Computed values

Calculations on La2InGa2 (Cmmm, No. 65) with a learned potential, quasi-harmonic to first order, on a structure that the potential relaxed and DFT didn't yield a MLIP-predicted CLTE at T = 300 K, averaged over the three axes of 14.2 10⁻⁶/K, an average Grüneisen parameter at 300 K from a machine-learning potential of 1.53, a (∂P/∂T)_V at 300 K from a machine-learned interatomic potential of 2.36 MPa/K, an α_a(300 K) from a machine-learned interatomic potential of 10.7 10⁻⁶/K, a linear thermal expansion coefficient along the b axis at 300 K from a machine-learned potential of 23.7 10⁻⁶/K and a thermal expansion coefficient along the c axis at 300 K from a machine-learned potential of 8.3 10⁻⁶/K.

Calculations on orthorhombic MgSiN2 (Pna21) with a learned potential, quasi-harmonic to first order, on a structure that the potential relaxed and DFT didn't yield a MLIP-predicted CLTE at T = 300 K, averaged over the three axes of 3.6 10⁻⁶/K, an average coefficient of linear thermal expansion between 300 and 1000 K from a machine-learned interatomic potential of 5.4 10⁻⁶/K, an average Grüneisen parameter at 300 K from a machine-learning potential of 0.83, a (∂P/∂T)_V at 300 K from a machine-learned interatomic potential of 1.97 MPa/K, an α_a(300 K) from a machine-learned interatomic potential of 2.4 10⁻⁶/K and a linear thermal expansion coefficient along the b axis at 300 K from a machine-learned potential of 5.3 10⁻⁶/K. As measured, MgSiN2 (Pna21) has a linear thermal expansion coefficient of 3.82 10⁻⁶/K (polycrystal, 300 K).

Calculations on alpha-B2O3 (P3121) with a learned potential, quasi-harmonic to first order, on a structure that the potential relaxed and DFT didn't yield a MLIP-predicted CLTE at T = 300 K, averaged over the three axes of 12.7 10⁻⁶/K, an average Grüneisen parameter at 300 K from a machine-learning potential of 0.78, a (∂P/∂T)_V at 300 K from a machine-learned interatomic potential of 1.78 MPa/K, an α_a(300 K) from a machine-learned interatomic potential of 3.6 10⁻⁶/K, a linear thermal expansion coefficient along the b axis at 300 K from a machine-learned potential of 3.6 10⁻⁶/K and a thermal expansion coefficient along the c axis at 300 K from a machine-learned potential of 30.8 10⁻⁶/K. Measurements on B2O3 (amorphous) find a linear thermal expansion coefficient of 15.5 10⁻⁶/K (298 K), a Grüneisen parameter of 0.35 (293 K) and a linear thermal expansion coefficient of 15.2 10⁻⁶/K. Measurements on B2O3 (amorphous, glass) find a linear thermal expansion coefficient of 15.11 10⁻⁶/K (293 to 473 K, 0.01 mol% Na2O).

Calculations on Hf4BN3 (Pm-3m, No. 221) with a learned potential, quasi-harmonic to first order, on a structure that the potential relaxed and DFT didn't yield a MLIP-predicted CLTE at T = 300 K, averaged over the three axes of 6.2 10⁻⁶/K, an average coefficient of linear thermal expansion between 300 and 1000 K from a machine-learned interatomic potential of 7.2 10⁻⁶/K, an average Grüneisen parameter at 300 K from a machine-learning potential of 1.75, a (∂P/∂T)_V at 300 K from a machine-learned interatomic potential of 4.64 MPa/K, an α_a(300 K) from a machine-learned interatomic potential of 6.2 10⁻⁶/K and a linear thermal expansion coefficient along the b axis at 300 K from a machine-learned potential of 6.2 10⁻⁶/K.

With a learned potential, quasi-harmonic to first order, on a structure that the potential relaxed and DFT didn't, we obtain for La4BiTe3 (I4/mmm, No. 139) a MLIP-predicted CLTE at T = 300 K, averaged over the three axes of 11.1 10⁻⁶/K, an average coefficient of linear thermal expansion between 300 and 1000 K from a machine-learned interatomic potential of 11.3 10⁻⁶/K, an average Grüneisen parameter at 300 K from a machine-learning potential of 1.68, a (∂P/∂T)_V at 300 K from a machine-learned interatomic potential of 2.03 MPa/K, an α_a(300 K) from a machine-learned interatomic potential of 11.3 10⁻⁶/K and a linear thermal expansion coefficient along the b axis at 300 K from a machine-learned potential of 11.3 10⁻⁶/K.

Calculations on monoclinic K2TeBr6 (P21/c, No. 14) with a learned potential, quasi-harmonic to first order, on a structure that the potential relaxed and DFT didn't yield a MLIP-predicted CLTE at T = 300 K, averaged over the three axes of 39.5 10⁻⁶/K, an average Grüneisen parameter at 300 K from a machine-learning potential of 1.37 and a (∂P/∂T)_V at 300 K from a machine-learned interatomic potential of 1.70 MPa/K.

With a learned potential, quasi-harmonic to first order, on a structure that the potential relaxed and DFT didn't, we obtain for CoTeO4 (P21/c) a MLIP-predicted CLTE at T = 300 K, averaged over the three axes of 5.8 10⁻⁶/K, an average coefficient of linear thermal expansion between 300 and 1000 K from a machine-learned interatomic potential of 7.3 10⁻⁶/K, an average Grüneisen parameter at 300 K from a machine-learning potential of 1.03 and a (∂P/∂T)_V at 300 K from a machine-learned interatomic potential of 2.82 MPa/K. Experimentally, it has a linear thermal expansion coefficient of 6.729 10⁻⁶/K (along c, 298 K, synchrotron powder diffraction).